First-principles data

Q: What does HSE06 give for NaSrRhF6 [No. 149]?
A: The theoretical maximum bandgap in the neighbourhood of the Fermi energy is 4.685 eV and the theoretical E_LUMO − E_HOMO is 4.685 eV.

Task: estimate the HSE06 result for a rubidium substitutional on strontium in SrMgSe2 [No. 166] (1 out of 7).
Answer: theoretical maximum bandgap in the neighbourhood of the Fermi energy 3.130 eV and theoretical E_LUMO − E_HOMO 0.000 eV

Task: estimate the PBEsol result for a neutral vacancy on the nickel sublattice in Rb2CdNiF6 [No. 225] (cell size N_atoms = 40) (remark: not the ground state).
Answer: theoretical maximum bandgap in the neighbourhood of the Fermi energy 1.551 eV and theoretical E_LUMO − E_HOMO 0.000 eV

Q: What does HSE06 give for a neutral Ta vacancy in TaVO5 [Pmc21] (28-atom cell) (remark: doubtful)?
A: The theoretical maximum bandgap in the neighbourhood of the Fermi energy is 0.826 eV.

Task: estimate the HISS result for CdHgZnTe3 [No. 156].
Answer: theoretical maximum bandgap in the neighbourhood of the Fermi energy 1.207 eV and theoretical E_LUMO − E_HOMO 1.207 eV

Task: estimate the WC result for CdSbO3 [No. 146].
Answer: theoretical maximum bandgap in the neighbourhood of the Fermi energy 1.228 eV and theoretical E_LUMO − E_HOMO 1.228 eV

Task: estimate the WC result for a neutral vacancy on the oxygen sublattice (site 1 of 8) in Mg3Ga2GeO8 [No. 8] (cell size N_atoms = 28).
Answer: theoretical maximum bandgap in the neighbourhood of the Fermi energy 1.630 eV and theoretical E_LUMO − E_HOMO 1.630 eV

Task: estimate the HISS+SOC result for neutral antimony on the aluminum site (next to 2 P and 2 Sb) in Al5PSb4 [No. 44] (cell size N_atoms = 70).
Answer: theoretical maximum bandgap in the neighbourhood of the Fermi energy 1.435 eV and theoretical E_LUMO − E_HOMO 1.435 eV

Experiment gives undoped Sr3SiO (Pnma) a band gap of 0.84 eV (powder, diffuse reflectance).
Q: What does HSE06 give for P substituting for O in Sr3SiO [Pnma] (1 in 8)?
A: The theoretical maximum bandgap in the neighbourhood of the Fermi energy is 0.916 eV and the theoretical E_LUMO − E_HOMO is 0.000 eV.

Experiment gives CdZnSe2 (alloy, F-43m) a band gap of 2.1 eV (experimental value quoted from Adachi's 2009 compilation).
Task: estimate the M06 result for CdZnSe2 [No. 122].
Answer: theoretical maximum bandgap in the neighbourhood of the Fermi energy 2.223 eV and theoretical E_LUMO − E_HOMO 2.223 eV

Experiment gives Y2S3 (monoclinic, P21/m) a band gap of 2.58 eV.
Q: What does HSE06 give for Y2S3 [Pnma]?
A: The theoretical maximum bandgap in the neighbourhood of the Fermi energy is 1.428 eV and the theoretical E_LUMO − E_HOMO is 1.428 eV.

Task: estimate the PBEsol result for neutral zirconium on the vanadium site in ZrVF6 [No. 139] (cell size N_atoms = 32).
Answer: theoretical maximum bandgap in the neighbourhood of the Fermi energy 0.457 eV and theoretical E_LUMO − E_HOMO 0.000 eV